Simulation summary

## V2NbCu3 (P4/mmm), on the lattice of V2NbIr3
r²SCAN results
calculated bandgap energy: 0.00 eV

## RbYS2 (R-3m), +2.4% shear strain between [11-20] and [0001]
HSE06@PBE results
calculated bandgap energy: 3.37 eV
measured: RbYS2 (R-3m): band gap 4.04 eV (doped, band edge in photoluminescence excitation)

## copper zinc silicon sulfide (Cu2ZnSiS4) (Pmn2_1), +1.5% [010] uniaxial strain
r²SCAN0 results
calculated bandgap energy: 3.71 eV
measured: unstrained Cu2ZnSiS4 (orthorhombic wurtz-stannite, Pmn21): optical gap 3.25 eV (optical band edge)

## MnCr intermetallic (P4/nmm)
r²SCAN results
calculated bandgap energy: 0.00 eV

## molybdenum tungsten iridium germanide (MoWIr6Ge8) (R3), under an applied pressure of 4 GPa
BEEF-vdW results
calculated bandgap energy: 0.00 eV

## Li10SiP2Se12 (P4_2mc), +1% [100] uniaxial strain, lateral dimensions fixed
HSE results
calculated bandgap energy: 2.46 eV

## Na2Al2As3 (P21/c), +1.2% biaxial strain in the (010) plane
vdW-DF2 results
calculated bandgap energy: 1.25 eV

## SrTa2O6 (P-31m), -1.2% biaxial strain in the (10-10) plane
GLLB-SC results
calculated bandgap energy: 7.11 eV
measured: unstrained SrTa2O6 (phase not stated): band gap 4.4 eV (powder)

## Ba4La4Sb3As (Amm2)
HSE results
calculated bandgap energy: 0.00 eV

## SrCaMg4O6 (C2/m), +1% biaxial strain in the (001) plane
HSE results
calculated bandgap energy: 4.90 eV

## MgSrCaFeO6 (F-43m)
DFT-LDA results
calculated bandgap energy: 0.00 eV

## CB4Cl6O (R3m)
DD-RSH-CAM results
calculated bandgap energy: 7.74 eV

## ZrTaNb intermetallic (P3m1), under biaxial strain of -3.6% in the (0001) plane, other dimensions fixed
GGA-PBEsol results
calculated bandgap energy: 0.00 eV

## C8H14O4 (P1), (010) plane strained biaxially by +1%
r²SCAN0 results
calculated bandgap energy: 7.87 eV

## C10Br22 (P-1), (100) plane strained biaxially by -1.6%
r²SCAN results
calculated bandgap energy: 0.00 eV

## lanthanum nickel gold silicide (La2Ni4AuSi3) (P-4m2)
HSE results
calculated bandgap energy: 0.00 eV